{"compound": "SrBrF5", "space_group": "P21/m", "method": "PBE0", "net spin moment [μB per atom]": 0.00}
{"compound": "KReO4", "space_group": "I41/amd, no. 141", "method": "r²SCAN", "modulus of elasticity in shear [GPa]": 6, "Young's modulus (Y) [GPa]": 16}
{"compound": "Re3Ru4Pt", "space_group": "P-6m2", "method": "r²SCAN", "calculated band-gap energy [eV]": 0.00}
{"compound": "MgZnTe2", "space_group": "I-42d, no. 122", "method": "r²SCAN", "incompressibility [GPa]": 43}
{"compound": "Cs3GaOS2 (11-1) surface", "space_group": "P21/c, no. 14", "method": "r²SCAN", "IP [eV]": 3.46}
{"compound": "SrPt", "space_group": "P63/mmc, no. 194", "method": "HSE", "calculated band-gap energy [eV]": 0.00}
{"compound": "In2Al3Sb5 (101) surface", "space_group": "I-4m2, no. 119", "method": "r2SCAN+rVV10", "remark": "may be polar", "surface formation energy [J/m²]": 0.75}
{"compound": "Gd2Si2O7", "space_group": "C2/m", "method": "r²SCAN", "wavenumber of the lowest optical phonon at the Γ point [cm⁻¹]": 75}
{"compound": "LiSr2Al(CN2)4", "space_group": "Pban", "method": "r2SCANh", "enthalpy of formation [eV atom⁻¹]": -0.77}
{"compound": "Cs3K7Zn4Sn4Te17", "space_group": "R3m", "method": "r2SCAN+rVV10", "enthalpy of formation [eV atom⁻¹]": -0.81}
{"compound": "ZnCrSe2", "space_group": "P-4m2, no. 115", "method": "HSEsol", "remark": "the magnetic order is undecided", "largest atomic magnetic moment [μ_B]": 3.55, "saturation magnetic polarisation J_s [T]": 0.51, "energy by which FM order is favored over the best competing order [meV per magnetic atom]": 25}
{"compound": "Y2PSe", "space_group": "P4/mmm", "method": "r2SCAN+rVV10", "a-axis plasma frequency [eV]": 4.94, "ω_p,b [eV]": 4.94, "Drude plasma frequency for E ∥ c [eV]": 5.14, "largest principal value of the plasma frequency tensor [eV]": 5.14}
{"compound": "HfTa2Sb", "space_group": "Cmcm, no. 63", "system": "spin polarisation off", "method": "r²SCAN", "calculated density [g/cm^3]": 13.85, "atomization energy per atom [eV atom⁻¹]": 6.51, "total density of states (TDOS) at E_F [per eV per atom]": 0.475}
{"compound": "CrTi2V2O8", "space_group": "P1, no. 1", "method": "r2SCAN+U", "modulus of elasticity in shear [GPa]": 100, "Young's modulus (Y) [GPa]": 260}
{"compound": "CsNaSnF6", "space_group": "Pbcn, no. 60", "method": "r²SCAN", "atomic volume [Å3/atom]": 17.2, "measured": "volume = 17.40 Å³/atom (diffraction)"}
{"compound": "LiNd2O3", "space_group": "Pmmn, no. 59", "method": "r²SCAN", "remark": "4f moments left out", "net spin moment [μB per atom]": 0.00}